First-principles data

Cs2VAs2 (Ibam) by r2SCAN+rVV10 (remark: the magnetic order is undecided) → largest atomic moment 1.33 μB, magnetisation 0.00 T, lead of parallel spins over the best other order -1 meV per magnetic atom
NH4SiBr3 (R3m) by DFT-HSE06 → calculated least direct gap 1.54 eV
NaCu2O2 (Pnma) by DFT-r2SCAN → share of O p in the valence edge 41 %, share of Cu d in the valence edge 52 %
cubic double perovskite Ba2ZnReO6 by DFT-r2SCAN → calculated least direct gap 0.18 eV
YMnFeO4 (R3m, no. 160) by r2SCAN+U → volume 12.9 Å³/atom
Ca2Ni3Sn (P63/mmc, no. 194) by DFT-r2SCAN → density 5.94 g/cm³, energy above competing phases 131 meV/atom, cohesive energy 3.82 eV/atom, states at Fermi level 0.76 per eV per atom
NaFeO3 (R-3, no. 148) by DFT-r2SCAN → energy above competing phases -49 meV/atom
PbCuF6 (P-1, no. 2) by DFT-r2SCAN → density 5.80 g/cm³, energy above competing phases -17 meV/atom, cohesive energy 3.49 eV/atom
tetragonal KAlF4 (P4/mbm, no. 127) by DFT-PBE → density 2.85 g/cm³, energy above competing phases 14 meV/atom, cohesive energy 4.83 eV/atom
RbScTiO4 (P-1, no. 2) by r2SCAN+rVV10 → bulk modulus 80 GPa
Lu2Au2In (P4/mbm, no. 127) by DFT-r2SCAN → net moment 0.00 μB/atom
Tl4HgSeS2 (Ibam, no. 72) by r2SCAN+rVV10 → volume 27.4 Å³/atom
Rb2SiF6 (P63mc) by DFT-r2SCAN → density 3.70 g/cm³, energy above competing phases -82 meV/atom, cohesive energy 4.69 eV/atom; vs experimental value: Rb2SiF6 (Fm-3m): density 3.332 g/cm³
Rh2O3 (R-3c) by r2SCAN+rVV10 → net moment 0.00 μB/atom
FeGaRh2O6 (P-6m2, no. 187) by r2SCAN+U → largest atomic moment 3.69 μB, magnetisation 0.00 T, lead of parallel spins over the best other order -275 meV per magnetic atom
RbOH·2H2O (P4mm, no. 99) by DFT-PBEsol → volume 9.8 Å³/atom
Al2SiO4F2 (P21/m, no. 11) by DFT-PBE → volume 10.2 Å³/atom; vs experimental value: Al2SiO4F2 (Pnma): volume 9.55 Å³/atom (293 K, diffraction)
GdMoC2 (P63/mmc, no. 194) by DFT (LDA) → density 9.14 g/cm³, states at Fermi level 0.36 per eV per atom
CsCu3Se2 (C2/m, no. 12) by DD-r2SCANH with spin-orbit coupling → calculated band gap 1.29 eV
NiTi2S4 (C2/m, no. 12) by DFT-r2SCAN → energy of formation -1.33 eV/atom
VW3C3 (P63mc, no. 186), no spin by DFT-r2SCAN → volume 10.8 Å³/atom
Na2LaBiO4 (P2/c, no. 13) by DFT-r2SCAN → density 6.14 g/cm³, energy above competing phases 57 meV/atom, cohesive energy 4.62 eV/atom
Ca2ScCAs (Pnma, no. 62) by r2SCAN+rVV10 → density 3.33 g/cm³, cohesive energy 4.66 eV/atom
Tb3TiBi5 (Imm2, no. 44) by r2SCAN+rVV10 → energy of formation -0.58 eV/atom
LaMgNi4H7 (F-43m) by DFT-r2SCAN → density 5.93 g/cm³, energy above competing phases 105 meV/atom, cohesive energy 3.40 eV/atom, states at Fermi level 0.33 per eV per atom
ordered NiBr0.5Cl1.5 (R-3m, no. 166) by r2SCAN+U → energy of formation -0.94 eV/atom
NiPd2O3 (P4/mmm, no. 123) by r2SCAN+U → largest atomic moment 1.67 μB, magnetisation 0.00 T, size of the spin polarisation at Fermi level 0.0 %, lead of parallel spins over the best other order -61 meV per magnetic atom
Ca4FeO5 (Cm) by r2SCAN+U → volume 13.0 Å³/atom
GdMoGe (P4/nmm, no. 129) by DFT-r2SCAN → calculated band gap 0.00 eV
BeCoSiO4 (I212121, no. 24) by r2SCAN+U → density 3.98 g/cm³, energy above competing phases 73 meV/atom
TaNiPt2 (I4/mmm) by DFT-r2SCAN → energy of formation -0.69 eV/atom
LaCu4Cl12 (Im-3, no. 204) by DFT-r2SCAN → volume 22.2 Å³/atom